Computed values

ZrB12 (space group Fm-3m), under biaxial strain of +2.4% in the (111) plane, other dimensions fixed
functional: r2SCAN
remark: without LO-TO splitting
highest zone-center phonon frequency: 1044 cm⁻¹
observed: unstrained ZrB12 (Fm-3m): highest zone-centre phonon = 1090 cm⁻¹ (single crystal, polarised Raman scattering)

Hf4InGa (space group C2/m), on the lattice of Ti4InGa
functional: r2SCAN
density of states within about 0.2 eV of the Fermi level: 0.461 states/eV per atom

RbKNaBi (space group P63mc)
functional: PBEsol
elastic constant C44: 6.92 GPa
Poisson's ratio (Hill average): 0.243
longitudinal speed of sound in a polycrystal: 2.544 km/s
transverse speed of sound in a polycrystal: 1.482 km/s
elastic Debye temperature: 142.3 K

Mg6Ir2Ag (space group P-3m1)
functional: MS2
remark: doubtful: it includes the strain energy of another functional's geometry
formation energy: -0.20 eV per atom

W2Mn3Co (space group R-3m)
functional: OFR2
density of states within about 0.2 eV of the Fermi level: 1.029 states/eV per atom

ordered Mg0.5Hg0.5S0.75Te0.25 (space group Pmmm)
functional: TM
density of states within about 0.2 eV of the Fermi level: 0.163 states/eV per atom

Nb2Co4Al3 (space group P-3m1)
functional: r2SCAN
elastic constant C13: 98.87 GPa
elastic constant C33: 354.0 GPa
elastic constant C44: 71.01 GPa
largest spin moment on one atom: 1.476 μB
Poisson's ratio (Hill average): 0.290
longitudinal speed of sound in a polycrystal: 6.484 km/s

SrPtPb (space group P213), (001) plane strained biaxially by -1.5%
functional: PBEsol
calculated band gap: 0.00 eV

Pb2ZnS2Se (space group Cmc21), (001) plane strained biaxially by -1%
functional: r2SCAN
calculated smallest direct gap: 1.807 eV

Nb5Pd2 (space group I4/mmm)
functional: HSEsol
calculated band gap: 0.00 eV

CaIrO3 (space group P6322), (0001) plane strained biaxially by +0.5%
functional: CHGNet 0.3.0 (machine-learned potential)
energy relative to the unstrained cell: 0.217 meV/atom
mean in-plane stress, positive in tension: 0.390 GPa

Ni3B2 (space group Imma)
functional: PET-OMat-S (machine-learned potential)
remark: without LO-TO splitting
highest zone-center phonon frequency: 721 cm⁻¹

Ta2Se (space group P4/nmm), -1% biaxial strain in the (001) plane
functional: rVV10
calculated band gap: 0.00 eV
observed: unstrained Ta2Se (P4/nmm): band gap = 0 eV (a metal, no gap)

RuCo6 (space group C2/m)
functional: MACE-MPA-0 (machine-learned potential)
bulk modulus: 199 GPa

ordered Ba0.8Ca0.2Te (space group R-3m), under biaxial strain of +3% in the (0001) plane, other dimensions fixed
functional: r2SCAN
energy relative to the unstrained cell: 15.26 meV/atom
mean in-plane stress, positive in tension: 1.922 GPa

ordered Mg0.25Cd0.75Te (space group I-42m), (110) plane strained biaxially by -1.5%
functional: PBEsol
mean electron effective mass: 0.09 electron masses

Fe4CoSn2 (space group R-3m), at 12 GPa
functional: r2SCAN
change in volume: -7.191 %

KAgO2 (space group Pmmm), -3% biaxial strain in the (001) plane
functional: PBEsol
energy relative to the unstrained cell: 12.28 meV/atom
mean in-plane stress, positive in tension: -4.141 GPa

Ba2SnTe5 (space group Cm)
functional: PET-MAD-S 1.6 (machine-learned potential)
formation energy: -1.09 eV per atom

Ag2CdBr2I2 (space group P1)
functional: HSE06
calculated band gap: 2.95 eV

NbCo5PtAl (space group Amm2)
functional: LDA
density of states within about 0.2 eV of the Fermi level: 1.272 states/eV per atom
spin polarisation near the Fermi level: -48.22 %
largest spin moment on one atom: 1.079 μB

moganite (SiO2), sheared by +4.5% between the [010] and [001] axes
functional: MGGAC
calculated band gap: 7.11 eV
observed: unstrained SiO2 (phase not stated): band gap = 9.0 eV (300 K)

X2-Sc2SiO5 (space group C2/c), +0.75% biaxial strain in the (001) plane
functional: DD-r²SCANH
calculated smallest direct gap: 7.501 eV

TaRhCoHg (space group I-4m2)
functional: BEEF-vdW
density of states within about 0.2 eV of the Fermi level: 0.474 states/eV per atom
mean Fermi velocity: 4.473 10⁵ m/s

CaSeO4 (space group I41/a)
functional: PBEsol
remark: doubtful
hole mass (harmonic mean over directions): 5.892 m_e

YSeS (space group Cm)
functional: PBEsol
volume: 23.9 Å³ per atom

ordered MgS0.8Te0.2 (space group I-4)
functional: PBEsol
onset of strong absorption (10 per μm): 3.818 eV
reflectance at 589 nm: 16.80 %
refractive index at 589 nm: 2.389
extinction coefficient at 589 nm: 0.000
refractive index at 193 nm: 2.183
extinction coefficient at 193 nm: 1.785

Pb3Ag2Zn2P4 (space group P-3m1)
functional: r2SCAN
formation energy: -0.02 eV per atom

SrAg2Si2 (space group I4/mmm), under biaxial strain of +2% in the (001) plane, other dimensions fixed
functional: PET-OMAD-S (machine-learned potential)
energy relative to the unstrained cell: 7.570 meV/atom
mean in-plane stress, positive in tension: 3.005 GPa

Ir3Co4Pt (space group P4mm)
functional: optPBE-vdW
net magnetic moment: 0.80 μB per atom

Ba2Y2S5 (space group Ima2)
functional: PBEsol
formation energy: -2.08 eV per atom

C18H12F4 (space group P-1), +1% uniaxial strain along [010]
functional: rVV10
remark: doubtful: the cell isn't fully relaxed
hole mass (harmonic mean over directions): 0.604 m_e
energy relative to the unstrained cell: -0.041 meV/atom
uniaxial stress, positive in tension: 0.131 GPa